AlN (P63/mmc)
functional: PBE0@PBE
theoretical smallest direct gap: 4.525 eV
lab value: AlN (F-43m): smallest direct gap 5.93 eV (film, spectroscopic ellipsometry)